How well do first-principles methods describe C6H14Mo2N2O8S4Zn (P21)?

Volume
- calculated, r²SCAN+rVV10: 11.14 Å³/atom
- measured: 11.39 Å³/atom (93 K, diffraction)